Simulation summary

Formula & Symmetry & Case & Method & Remark & Result & experimental value \\
\hline
LiGaO2 & Cmmm & - & PBEsol+D3(BJ) & - & average volume per atom 11.4 Å^3/atom & LiGaO2 (Pna21): volume = 10.75 Å³/atom (diffraction) \\
trigonal WRuN$_{2}$ & P3m1 & - & r2SCAN meta-GGA & - & calculated band-gap energy 0.00 eV & - \\
trigonal LuLaO$_{3}$ & P3m1 & - & MACE-MPA-0 (machine-learned potential) & - & average volume per atom 14.7 Å^3/atom & - \\
CdGeSi₂O₇ & C2, monoclinic & - & GGA-PBEsol & - & E$_{f}$ -2.22 eV atom⁻¹ & - \\
monoclinic Hf$_{3}$ZrO$_{8}$ & P2/m & - & GGA-PBE & - & density ρ 8.091 g cm⁻³; mean distance to the closest neighbouring atom 2.106 Å; length of lattice vector a 4.886 Å; lattice constant b 3.244 Å; lattice constant c 9.772 Å; β (conventional cell) 90.06 deg & - \\
monoclinic LiSbSe$_{2}$ & Cm & -3% (001) biaxial strain & PBE+D3 & - & calculated band-gap energy 0.00 eV & - \\
hexagonal BeNaCsF$_{4}$ & P6$_{3}$ & - & MS2 & - & electron effective mass 0.58 m₀ & - \\
marcasite FeS$_{2}$ & - & - & GGA-PBE & - & average volume per atom 13.6 Å^3/atom & volume = 13.61 Å³/atom (diffraction) \\
orthorhombic NbPb$_{2}$ScO$_{6}$ & Amm2 & - & vdW-DF & doubtful: it includes the strain energy of another functional's geometry & E$_{f}$ -2.50 eV atom⁻¹ & - \\
K2SnCl6 & P21/c & - & MACE-MPA-0 (machine-learned potential) & - & E$_{f}$ -1.60 eV atom⁻¹ & K2SnCl6 (Fm-3m): formation enthalpy = -1477 kJ/mol (298 K) \\
hexagonal Y$_{2}$MgTe$_{4}$ & P$\bar{6}$m2 & +2% (0001) biaxial strain & GGA-PBE & - & electron effective mass 1.10 m₀ & - \\
Co3PdB2 & Fmm2 & spins alternating (100) planes & GGA-PBE & doubtful: it includes the strain energy of another functional's geometry & E − E(FM start) 60.44 meV per Co atom & - \\
WNbSe$_{4}$ & - & sheet & GGA-PBEsol & - & work function Φ 5.40 eV & - \\
rhombohedral BiNbLi$_{2}$Se$_{6}$ & R$\bar{3}$ & - & MACE-MPA-0 (machine-learned potential) & - & average volume per atom 25.2 Å^3/atom & - \\
orthorhombic ZnSiN$_{2}$ & - & -1% (010) biaxial strain & GLLB-SC & - & calculated band-gap energy 5.06 eV & - \\
β-Si3N4 & P63/m & - & GFN1-xTB (tight binding) & - & harmonic average of the effective mass of holes over crystal directions 1.693 m₀ & - \\
NaCl-type GdN & - & +1% (110) biaxial strain, out-of-plane dimension fixed & r2SCAN+D3(BJ) & - & calculated band-gap energy 0.00 eV & GdN (Fm-3m): band gap = 0.95 eV (film, 95 nm, optical absorption) \\
trigonal CdMgSe$_{2}$ & P3m1 & - & GGA-PBE & - & length of lattice vector a 4.315 Å; lattice constant c 7.001 Å; density ρ 4.334 g cm⁻³; mean distance to the closest neighbouring atom 2.620 Å; shortest Cd–neighbor distance in the first coordination shell 2.663 Å; longest Cd–neighbour distance in the first coordination sphere 2.676 Å & - \\
hexagonal Sn$_{3}$V$_{10}$Si$_{3}$ & P$\bar{6}$2m & -1.2% (10$\bar{1}$0) biaxial strain & r2SCAN meta-GGA & - & lattice constant c 4.966 Å; density ρ 6.687 g cm⁻³; mean distance to the closest neighbouring atom 2.457 Å; shortest Sn–neighbor distance in the first coordination shell 2.609 Å; longest Sn–neighbour distance in the first coordination sphere 2.925 Å; strain component in the direction normal to (10$\bar{1}$0) 0.986 % & - \\
Pb2HfTiO6 & I4mm & -1% biaxial strain in the (100) plane & GGA-PBEsol & - & average volume per atom 12.9 Å^3/atom & - \\
cubic YB$_{6}$ & Pm$\bar{3}$m & - & rSCAN & - & mean density of states in a window of roughly ±0.2 eV centred on E$_{F}$ 0.116 states/eV per atom & - \\
tetragonal Cu$_{4}$LiPAs$_{2}$ & P4/mmm & - & GGA-PBEsol & - & mean density of states in a window of roughly ±0.2 eV centred on E$_{F}$ 0.520 states/eV per atom & - \\
trigonal Al$_{2}$GaP$_{3}$ & P3m1 & - & GW (G0W0 from PBE) & - & calculated direct gap E$_{g}$,dir 2.992 eV & - \\
rhombohedral Bi$_{2}$NiCoIn$_{2}$ & R3m & uniaxial strain ε = +1.5% along [0001] & GGA-PBE & - & mean density of states in a window of roughly ±0.2 eV centred on E$_{F}$ 0.784 states/eV per atom & - \\
VSSe & P-6m2 & -2% biaxial strain in the (0001) plane & DFT-LDA & - & magnetic moment 0.07 μ_B/atom & - \\
tetragonal Ba$_{6}$SiGeO$_{10}$ & I$\bar{4}$2m & -0.5% (110) biaxial strain & GGA-PBEsol & - & electron effective mass 0.50 m₀ & - \\
orthorhombic InGa$_{2}$P$_{2}$As & Imm2 & uniaxial strain ε = -1.6% along [100] & GFN1-xTB (tight binding) & - & strain-induced change in total energy 1.767 meV atom⁻¹; applied uniaxial stress (σ > 0 for tension) -1.501 GPa & - \\
orthorhombic Hf$_{2}$SrBaO$_{6}$ & Imm2 & applied [100]–[010] shear of +1.12% & GGA-PBEsol & - & electron effective mass 0.59 m₀ & - \\
tetragonal Pb$_{2}$SnCGe$_{2}$ & I$\bar{4}$m2 & - & GGA-PBEsol & - & mean density of states in a window of roughly ±0.2 eV centred on E$_{F}$ 0.291 states/eV per atom & - \\
monoclinic Pb$_{6}$SeTe$_{5}$ & P2/m & applied [100]–[001] shear of +3% & GGA-PBE & - & harmonic average of the effective mass of holes over crystal directions 0.116 m₀; strain-induced change in total energy 3.866 meV atom⁻¹; shear stress component 1.207 GPa & - \\
trigonal WHfCs$_{2}$Cl$_{6}$ & P$\bar{3}$m1 & - & GGA-PBE & - & min. optical phonon freq. at Γ (imag. as negative) -120.9 cm⁻¹ & - \\
rhombohedral HgPbF$_{3}$ & R3c & - & GGA-PBEsol & - & E$_{f}$ -1.62 eV atom⁻¹ & - \\